Calculations on a (100)-oriented surface of S4 Sc3 in #139 with DFT-r2SCAN yield an electron work function of 3.7 eV. With DFT-r2SCAN, we obtain for Ba1 Mn15 S16 in #8 a volume of 22 Å³ per atom. Experimentally, ZnSiAs2 (I-42d) has a density of 4.7 g/cm³ (chalcopyrite). With DFT-r2SCAN, we obtain for chalcopyrite ZnSiAs2 in I-42d a crystal density of 4.71 g/cm3, an energy relative to competing phases of -106 meV per atom and a cohesive energy E_c of 3.25 eV per atom. Calculations on a (102)-oriented surface of Be1 Cu2 Si1 Te4 in #121 with DFT-r2SCAN yield a surface formation energy of 0.4 J/m2. Calculations on a (311)-oriented surface of Bi2 Ge2 O7 in #227 with DFT-r2SCAN (remark: perhaps lowered by a distortion) yield a surface formation energy of 0.8 J/m2. Calculations on CoGa3 in P42/mnm with DFT-r2SCAN yield a magnetization M of 0.0 μB/atom. Calculations on a (100)-oriented surface of α-Cu2V2O7 with DFT-r2SCAN yield a surface formation energy of 0.5 J/m2. Calculations on Ag15 B1 S16 Se8 Sn7 Tc1 in #1 with DFT-HSE06 yield a calculated smallest direct band-gap energy E_g,dir of 1.05 eV. With r2SCANh, we obtain for B8 Be1 Cu16 Ga6 S32 Zr1 in #81 an E_f of -0.6 eV per atom. Calculations on Si39C41 in C2 with r2SCANh yield a crystal density of 3.25 g/cm3 and an energy relative to competing phases of 39 meV per atom. Calculations on SnNbS3 in P-1 with r2SCAN+rVV10 yield a calculated band gap of 0.0 eV. With DFT-r2SCAN, we obtain for a (331)-oriented surface of Ga2 Ir1 in #225 a surface formation energy of 1.2 J/m2. With r2SCAN+rVV10, we obtain for Li2 Mo3 S1 Se3 in #1 a B_0 of 65 GPa. With DFT-r2SCAN, we obtain for Fe2 Hf1 Si2 in #139 a B_0 of 166 GPa. With DFT-r2SCAN, we obtain for a (151)-oriented surface of Co1 Si2 Y1 in #63 (NSP calculation) a surface formation energy of 1.7 J/m2. With DFT-r2SCAN, we obtain for Ti2SnO6 in P-31m a crystal density of 5.33 g/cm3, an energy relative to competing phases of 45 meV per atom and a cohesive energy E_c of 6.09 eV per atom. Calculations on Ag15Al7Cm[BO3(OH)](BO4)7 in #1 with DFT-HSE06 yield a calculated band gap of 2.4 eV. Calculations on Ag2 Be1 Ge1 S4 in #31 with DFT-HSE06 yield a volume of 20 Å³ per atom. Calculations on skutterudite Sn3Ir2S3 in #148 with DFT-r2SCAN yield a modulus of elasticity in shear of 67 GPa and a Young's modulus of 168 GPa. With DFT-HSE06, we obtain for Ba1 K1 O12 Sr1 Ti4 Y1 in #44 a magnetization M of 0.0 μB/atom. With DFT-r2SCAN, we obtain for a (210)-oriented surface of Al1 W3 in #223 a surface formation energy of 3.2 J/m2. With DFT-r2SCAN, we obtain for Hf2 O5 Sr1 in #38 a magnetization M of 0.0 μB/atom. Calculations on NaTaN2 in R-3m with the RPA on formation and cohesion (on r2SCAN's orbitals) yield a formation energy E_f at the RPA level of -0.99 eV per atom and a cohesive energy E_coh from ACFDT-RPA of 5.65 eV per atom. Calculations on a (110)-oriented surface of Ag1 C1 O3 in #63 with DFT-r2SCAN yield a surface formation energy of 0.2 J/m2. Calculations on Ba2CaCu2Si2 in R-3m with rev-vdW-DF2 yield a calculated band gap of 0.0 eV. With DFT-r2SCAN, we obtain for Au1 Ga1 in #62 an E_f of -0.2 eV per atom. With DFT-r2SCAN, we obtain for N1 Si1 Zr3 in #63 a volume of 17 Å³ per atom. Calculations on Ni7Ga2O10 in P-1 with DFT-HSE06 yield a volume of 10 Å³ per atom. Calculations on Au1 Ba24 O36 Zr5 in #1 with r2SCAN0 yield a volume of 18 Å³ per atom. With DFT-r2SCAN, we obtain for Al7 Ge2 in #166 a calculated band gap of 0.0 eV. Calculations on Ba2ZnWO6 in Fm-3m with a hybrid's calculation of manganese's light (HSE06 ΔSCF on r2SCAN+U's structure, scaled to measurement) yield a Mn²⁺ photoluminescence (PL) energy of 1.63 eV. Calculations on K5Mo4SbO16 in C2/c with DFT-r2SCAN yield a crystal density of 3.65 g/cm3, an energy relative to competing phases of 8 meV per atom and a cohesive energy E_c of 5.05 eV per atom.